First-principles data

## Sn3Pb3C4Ge2 in P3m1
DFT (LDA) results
remark: doubtful: it includes the strain energy of another functional's geometry
formation energy: 1.00 eV per atom

## Ta₂Nb₃P₅ in No. 166
PET-MAD-S 1.6 (machine-learned potential) results
volume: 16.4 Å³ per atom

## In4AlAs5 in I-4m2, -2.4% uniaxial strain along [100], other dimensions held
DFT-PBEsol results
mean distance to the nearest neighbour: 2.562 Å
shortest distance from As to its first shell of neighbours: 2.465 Å
longest distance from As to its first shell of neighbours: 2.618 Å

## MoP in No. 194, started as NiAs type
revTPSS results
calculated band gap: 0.00 eV
measured: MoP (P-6m2): band gap 0 eV (a metal, no gap)